Calculated properties

crystal & symmetry & case & method & result & experimental value \\
\hline
2H-silicon carbide & - & +1% biaxial strain in the (0001) plane & r2SCAN & V/N 10.6 Å³ per atom & unstrained SiC (P63mc): volume = 10.34 Å³/atom (diffraction) \\
BAlN$_{2}$ & P$\bar{4}$m2 & -1.5% biaxial strain in the (001) plane & PBEsol & strain energy 6.305 meV per atom; mean in-plane stress σ$_{∥}$ (positive = tensile) -7.825 GPa & - \\